Simulation summary

Calculations on NaCaSb in F-43m with PBEsol yield an average volume per atom of 32.4 Å³ per atom.
Calculations on TaNb in Fd-3m with PBEsol yield a Debye temperature derived from elastic moduli of 270.3 K. Measurements on Nb0.5Ta0.5 (alloy, Im-3m) find a Debye temperature of 261 K.
With optPBE-vdW, we obtain for Ge₃S₃Se₂Te in P3m1, trigonal a ΔHf of -0.16 eV/atom.
With optB88-vdW, we obtain for sodium yttrium sulfide in I4₁/amd, tetragonal an average volume per atom of 22.2 Å³ per atom. Experiment gives NaYS2 (R-3m) a volume of 22.49 Å³/atom (302 K, diffraction).
Calculations on B₂NP in P3m1, trigonal with optB88-vdW yield a CBM effective mass of 0.43 mₑ.
Calculations on MgYZn2In in F222 with PET-OMat-S (machine-learned potential) yield an average volume per atom of 21.3 Å³ per atom.
With PBEsol, we obtain for RbHCl₂ in I4/mcm, tetragonal a ΔHf of -1.34 eV/atom.
Calculations on CsYS2 in P63/mmc with rMS-RPBEl (remark: doubtful: it includes the strain energy of another functional's geometry) yield a ΔHf of -1.82 eV/atom.
With rVV10, we obtain for V₃NbC₂N₂ in Pmm2, orthorhombic an average volume per atom of 9.8 Å³ per atom.
With vdW-DF, we obtain for sinoite (disilicon dinitride oxide) (+1.5% isotropic strain within the (001) plane) a computed VBM–CBM gap of 5.26 eV.
Calculations on SrAg₄In in F-43m, cubic with rSCAN yield a N(E) within ~0.2 eV of EF of 0.418 states/eV per atom.
Calculations on Cs₂PtF₄Cl₂ in I4/mmm, tetragonal (uniaxially strained by +1% along [001]) with MN12-SX yield a computed lowest direct bandgap of 3.852 eV.
Calculations on In₄NAs₂Bi in I-4, tetragonal with SevenNet-l3i5 (machine-learned potential) yield a bulk modulus B of 41 GPa.
Calculations on Cu₃AsSe₄ in P-43m, cubic (pressure: 1.5 GPa) with HSEsol yield a computed VBM–CBM gap of 0.00 eV. Experiment gives Cu3AsSe4 (I-42m) at ambient pressure a band gap of 0.88 eV (298 K).
With LDA, we obtain for Nb3Ru6MnFe2 in Immm (remark: doubtful: it includes the strain energy of another functional's geometry) a ΔHf of 0.05 eV/atom.
Calculations on Cd3ZnSeTe3 in R3m (-1.5% biaxial strain in the (10-10) plane) with r2SCAN yield an average volume per atom of 31.4 Å³ per atom.
With HSE06, we obtain for Ta₃W₃N₄ in P4mm, tetragonal a N(E) within ~0.2 eV of EF of 0.204 states/eV per atom.
With PBEsol, we obtain for V₂AlO in P6₃/mmc, hexagonal a lowest optical phonon frequency at Γ (imaginary shown as negative) of 101.7 cm^-1, a ρph(300 K) in the ab plane of 33.86 μΩ-cm, an e-ph resistivity at 300 K (I ∥ c) of 306.3 μΩ-cm, an electron-phonon coupling strength λ of 0.338 and an electronic MFP λe (T = 300 K) of 3.342 nm.
With PBEsol+DMFT, we obtain for CoMn3B2 in Fmm2 (on the lattice of PdMn3B2) a largest long-lived d-shell local moment in the paramagnetic state of 2.588 Bohr magnetons and a largest equal-time local magnetic moment of any d shell of 3.055 Bohr magnetons.
Calculations on lutetium orthotantalate in P2/c, monoclinic (uniaxially strained by +1.6% along [010]) with PBEsol yield a lowest optical phonon frequency at Γ (imaginary shown as negative) of 88.61 cm^-1.
With r2SCAN, we obtain for Al₃InSe₄ in Pm-3m, cubic (uniaxially strained by +1.6% along [110]) (remark: doubtful) a N(E) within ~0.2 eV of EF of 0.462 states/eV per atom.
With SOGGA11, we obtain for W2GaP in P4mm (remark: without LO-TO splitting) a highest Γ-point phonon frequency of 293 cm^-1.
With r2SCAN+D3(BJ), we obtain for 2H-tungsten(IV) selenide (pressure: 1 GPa) (remark: without LO-TO splitting) a highest Γ-point phonon frequency of 313 cm^-1. In the lab, WSe2 (P63/mmc) at ambient pressure shows a highest zone-centre phonon of 310 cm⁻¹ (resonant Raman scattering).
With PET-OMat-S (machine-learned potential), we obtain for SrRu₂SiGe in I4mm, tetragonal a highest phonon frequency at q = 0 for the cell used in the calculation of 376.1 cm^-1 and an alloy formation enthalpy from the I4/mmm parent compounds SrRu₂Ge₂ and SrRu₂Si₂ of -2.017 meV atom⁻¹.
With MS1, we obtain for LaCu in R-3m, rhombohedral (fixed SrCu cell) a N(E) within ~0.2 eV of EF of 0.950 states/eV per atom.
With MACE-MPA-0 (machine-learned potential), we obtain for Co4Al3Ge in P4/mmm an average volume per atom of 11.6 Å³ per atom.
With PET-MAD-S 1.6 (machine-learned potential), we obtain for Mg₂Zn₂S₃Te in P3m1, trigonal (pressure: 4 GPa) a lowest optical phonon frequency at Γ (imaginary shown as negative) of 32.60 cm^-1.
With PET-OMat-S (machine-learned potential), we obtain for BaSc₂Zn₂ in Cmmm, orthorhombic an isotropic shear modulus μ (Hill approximation) of 12.72 GPa, an isotropic Young's modulus in the Voigt–Reuss–Hill (VRH) scheme of 32.71 GPa, a Poisson's ratio (Voigt–Reuss–Hill average) of 0.285, an aggregate compressional wave velocity VP of 3.105 km s⁻¹, a polycrystalline transverse sound velocity of 1.701 km s⁻¹ and a Debye temperature derived from elastic moduli of 188.1 K.
Calculations on MgScPtAu in F-43m with PBEsol (remark: without LO-TO splitting) yield a highest Γ-point phonon frequency of 273 cm^-1.
Calculations on LiIn₂BiS₂ in I-4m2, tetragonal with PBEsol (remark: without LO-TO splitting) yield a highest Γ-point phonon frequency of 390 cm^-1.
With HISS, we obtain for TlCu₃SeS in C2/m, monoclinic a harmonic average of the effective mass of holes over crystal directions of 0.586 mₑ.
With LDA (VWN), we obtain for VTaNb in P3m1 a computed VBM–CBM gap of 0.00 eV.